Task: estimate the GGA-PBEsol result for gold tin antimonide (Au₂Sn₂Sb) (#36).
Answer: volume 26 Å³/atom

Q: What does GGA-PBEsol give for Y3Ag2Al (P-3m1)?
A: The volume is 23 Å³/atom.

Q: What does DFT-LDA give for Fe2Co2Al (R-3m)?
A: The volume is 11 Å³/atom.

Q: What does r²SCAN give for the Hf-Cu compound HfCu₂ (#191)?
A: The volume is 15 Å³/atom.

Task: estimate the HSE result for ordered Sr₂Hf₀.₅Ti₀.₅O₄ (#65).
Answer: volume 14 Å³/atom

Task: estimate the r²SCAN result for Ta2Nb2C5 (Cm).
Answer: volume 12 Å³/atom

Task: estimate the PET-MAD-S 1.6+D3(BJ) (machine-learned potential) result for Cu3Al2InSe6 (C2).
Answer: volume 22 Å³/atom

Q: What does HSE give for Rb₂TeAt₆ (#87)?
A: The volume is 49 Å³/atom.

Task: estimate the r²SCAN result for the V-Ir-Ni compound VIr₈Ni₂ (#12).
Answer: volume 13 Å³/atom

Task: estimate the GGA-PBEsol result for Y3Ir (Pnma).
Answer: volume 26 Å³/atom

Task: estimate the HSE result for Lu₃ScH₄O₄Se₄ (#8).
Answer: volume 16 Å³/atom

Q: What does HSE give for lutetium oxyfluoride (#166)?
A: The volume is 13 Å³/atom.

Task: estimate the GGA-PBEsol result for NaLuPo2 (R-3m).
Answer: volume 32 Å³/atom

Task: estimate the MACE-MPA-0 (machine-learned potential) result for ordered BaGeAs₀.₅P₁.₅ (#5).
Answer: volume 27 Å³/atom

Q: What does PET-OMAD-S (machine-learned potential) give for CsRbGeCl3Br (Amm2)?
A: The volume is 33 Å³/atom.

Task: estimate the PET-MAD-S 1.6 (machine-learned potential) result for ordered Hf₁.₅Zr₁.₅In₄ (#38).
Answer: volume 23 Å³/atom

Q: What does GGA-PBEsol give for wolframite-type nickel molybdate (remark: not the ground state)?
A: The volume is 10 Å³/atom.

Q: What does MACE-MPA-0 (machine-learned potential) give for Rb₂SrSe₂O₈ (#166)?
A: The volume is 17 Å³/atom.

Task: estimate the rVV10 result for VHf2S6 (P-31m).
Answer: volume 21 Å³/atom

Task: estimate the optPBE-vdW result for tantalum tin sulfide (TaSn₃S₈) (#12).
Answer: volume 24 Å³/atom

Q: What does r2SCAN+rVV10 give for YHfNi2Al4 (Amm2)?
A: The volume is 16 Å³/atom.

Task: estimate the MACE-MPA-0 (machine-learned potential) result for Na2HgSe2 (I4/mmm).
Answer: volume 31 Å³/atom

Q: What does GGA-PBEsol give for NaSr₂O₆At (#225)?
A: The volume is 14 Å³/atom.

Q: What does rVV10 give for CeH₂P₂O₆ (#164)?
A: The volume is 14 Å³/atom.
Experiment gives it a volume of 14.28 Å³/atom (293 K, diffraction).

Q: What does GGA-PBEsol give for SrMgPd4Sn2 (R-3m)?
A: The volume is 20 Å³/atom.

Task: estimate the r2SCAN+D3(BJ) result for TiHfZrTaSe₈ (#10).
Answer: volume 24 Å³/atom

Q: What does PET-OMAD-S (machine-learned potential) give for ordered ZnSn₀.₅Si₀.₅P₂ (#5)?
A: The volume is 20 Å³/atom.

Task: estimate the HSE06+D3 result for WMoS3Se (P2/m).
Answer: volume 18 Å³/atom

Q: What does GGA-PBEsol give for Ba₃LiZn₂Cd₃Ga₆ (#5)?
A: The volume is 23 Å³/atom.

Task: estimate the GGA-PBEsol result for Ru₂Co₄PtGeSi₄ (#107).
Answer: volume 12 Å³/atom

Task: estimate the r²SCAN result for Hf4MoWSi4 (P4/m).
Answer: volume 17 Å³/atom

Task: estimate the MACE-MPA-0 (machine-learned potential) result for the Ti-Pt-Pd compound Ti₂Pt₂Pd (#127).
Answer: volume 16 Å³/atom